tetragonal Al5Co2Ta (I4/mmm, #139) by TM → density of states within about 0.2 eV of the Fermi level 0.178 states/eV per atom
rhombohedral CoFe (R-3m, #166), in the FePt lattice by rMS-RPBEl → theoretical band gap 0.00 eV [experiment: unstrained CoFe (phase not stated): band gap 0 eV (metallic, no gap)]
orthorhombic AlBN2 (Pmma, #51) by r2SCAN+rVV10 → volume 11.6 Å³ per atom
Rb2CaMgSb2 (P-4m2) by DFT-PBEsol (remark: without LO-TO splitting) → highest zone-center phonon frequency 219 cm⁻¹
trigonal Ga3B2SbN3As3 (P31m, #157) by DFT (LDA) (remark: doubtful: it includes the strain energy of another functional's geometry) → formation energy -0.05 eV per atom
trigonal MnTiTe4 (P-3m1, #164), -1.5% equibiaxial strain in (0001) by hybrid DFT (HSE06) → largest spin moment on one atom 3.795 μB
PdCu (R-3m), at 3 GPa by DFT-PBEsol → theoretical band gap 0.00 eV [experiment: PdCu (Pm-3m) at ambient pressure: band gap 0 eV (metallic, no gap)]
CuS (C2/m) by DFT (r2SCAN) → volume 15.6 Å³ per atom [experiment: CuS (P63/mmc): volume 17.04 Å³/atom (diffraction)]
orthorhombic MoP2 (Cmc2_1, #36), +0.8% equibiaxial strain in (001) by DFT-PBEsol → volume 14.5 Å³ per atom
rhombohedral ordered Mg0.6Hg0.4S0.2Te0.8 (R3m, #160), +2% strain applied along the [1-100] axis by WC → volume 32.3 Å³ per atom
Ruddlesden-Popper TiSr2O4, under +3% shear between [110] and [001] by rigid-ion Morse (force field) → energy relative to the unstrained cell 1.893 meV/atom, shear stress 1.470 GPa
Zr3TiBi4 (P3m1) by DFT-PBEsol → formation energy -0.28 eV per atom
orthorhombic HfAg3NaS4 (Imm2, #44) by PET-MAD-S 1.6 (machine-learned potential) → formation energy -0.84 eV per atom
monoclinic MgSn2Pb3S6 (C2/m, #12) by PBEsol0 → theoretical band gap 0.94 eV
tetragonal Co6BaAs2 (P4/mmm, #123), +1.6% equibiaxial strain in (001) by DFT-PBEsol → volume 15.0 Å³ per atom
ZnAl2Se4 (R-3m), +2% biaxial strain in the (0001) plane by r2SCAN+D3(BJ) → hole mass (harmonic mean over directions) 0.739 m_e, energy relative to the unstrained cell 7.512 meV/atom, mean in-plane stress, positive in tension 2.558 GPa
tetragonal Sn2AuPd9 (P4/mmm, #123) by DFT-PBEsol (remark: without LO-TO splitting) → highest zone-center phonon frequency 209 cm⁻¹
trigonal HgMnSSe (P3m1, #156) by HSEsol (remark: not the ground state) → net magnetic moment 1.25 μB per atom
orthorhombic NiCo6Ti5 (Immm, #71), at 1.5 GPa by DFT (r2SCAN) → volume 12.2 Å³ per atom
cubic PoSe3 (Im-3m, #229) by MS0 → theoretical band gap 0.00 eV
tetragonal GaPd2Pt (P4/mmm, #123) by PET-OMat-S (machine-learned potential) → shear modulus (Hill average) 46.03 GPa, Young's modulus (Hill average) 126.9 GPa, elastic constant C11 204.2 GPa, elastic constant C12 159.8 GPa, elastic constant C13 156.6 GPa, elastic constant C33 217.1 GPa
C2H2Cl4 (P21/c) by rVV10 → hole mass (harmonic mean over directions) 2.944 m_e
orthorhombic BiSbOS2 (Cmc2_1, #36) by WC (remark: doubtful: it includes the strain energy of another functional's geometry) → formation energy -0.62 eV per atom
trigonal GaZn2Y3 (P-3m1, #164), +0.8% equibiaxial strain in (0001) by HSEsol → theoretical band gap 0.00 eV